β-acetonitrile (C2H3N), under 2 GPa pressure | rVV10 | electron band mass: 1.04 m0
silicon carbide (P-4m2, #115) | GFN1-xTB (tight binding) | cell volume per atom: 11.3 Å^3/atom; vs lab value: SiC (R3m): volume 10.34 Å³/atom (diffraction)
CoGa2O6 (Pnnm, #58), ferromagnetic (001) planes stacked antiferromagnetically | hybrid DFT (HSE06) | computed lowest direct bandgap: 0.712 eV | maximum local spin moment: 0.823 Bohr magnetons
Rb2K2AgAuP2 (Pm), +1.5% biaxial strain in the (010) plane | DFT (r2SCAN) | cell volume per atom: 30.2 Å^3/atom
sodium tellurate (I4/mmm, #139) | DFT (r2SCAN) | electron band mass: 0.51 m0
KAu2AsO4 (I222, #23) | hybrid DFT (HSE06) | computed lowest direct bandgap: 2.376 eV | harmonic mean of the directional hole effective masses: 0.872 m0
TaCr2MnO8 (Cm) | hybrid DFT (HSE06) (remark: doubtful: it includes the strain energy of another functional's geometry) | heat of formation: -2.15 eV atom⁻¹
CuCdAlS3 (Cm, #8) | DFT (PBEsol) | heat of formation: -0.74 eV atom⁻¹
magnesium indium sulfide (R-3m, #166) | HSE06+D3 | cell volume per atom: 23.9 Å^3/atom; vs lab value: MgIn2S4 (Fd-3m): volume 21.80 Å³/atom (diffraction)
dicobalt silicide (P63/mmc, #194) | DFT (r2SCAN) | density: 7.809 g/cm3 | mean NN distance: 2.288 Å | lattice constant a: 3.852 Å | lattice constant c: 4.831 Å | d_avg (Co site to first-shell neighbours): 2.475 Å; vs lab value: Co2Si (orthorhombic, Pnma): density 7.43 g/cm³
Cu4InAl (C2/m, #12) | DFT (PBEsol) | θ_D from elastic constants: 339.2 K
Zn2CrAl3O8 (R-3m, #166) | hybrid DFT (HSE06) | net magnetic moment μ: 0.21 μB per atom
Na2CdSnCl6 (R3, #146) | DFT (PBEsol) | electron band mass: 0.74 m0
MgPb3S3Se (R3m, #160) | BLYP | electron band mass: 0.30 m0
LaV2 (P6/mmm, #191) | HISS (remark: not the ground state; doubtful) | density of states N(E) averaged over approximately E_F ± 0.2 eV: 1.088 states/eV per atom | average Fermi velocity: 3.850 10⁵ m/s
TiMn2Al (P4/mmm, #123) | WC | cell volume per atom: 12.8 Å^3/atom
Cs2LiBiCl6 (Fm-3m, #225), constrained to the Cs2LiInCl6 lattice | DFT (PBEsol) | mean NN distance: 2.705 Å | mean Bi-site bond distance (CN = 6): 2.655 Å
Ag2MgSiO4 (I-4, #82), under 6 GPa pressure | DFT (PBEsol) | harmonic mean of the directional hole effective masses: 2.258 m0
Pd2GeO6 (C2/m, #12) | rev-vdW-DF2 | electron band mass: 0.98 m0
C9H8INO2S (P-1, #2) | rVV10 | lowest q = 0 optical phonon frequency ν_opt (minus sign if imaginary): 37.96 1/cm
Zn2V3MnO8 (R-3m) | DFT (PBEsol) | net magnetic moment μ: 0.69 μB per atom
C10H4F3NO2S (P21/c, #14), under 8 GPa pressure | DFT (LDA) (remark: doubtful) | harmonic mean of the directional hole effective masses: 4.578 m0
In2B3N4As (Imm2, #44) | rev-vdW-DF2 (remark: doubtful: the k-mesh, or the interpolation on it, may be too coarse) | density of states N(E) averaged over approximately E_F ± 0.2 eV: 0.212 states/eV per atom
Cd2PbS3 (P-3m1, #164), constrained to the Mg2PbS3 lattice | DFT (r2SCAN) | computed band gap E_g: 0.79 eV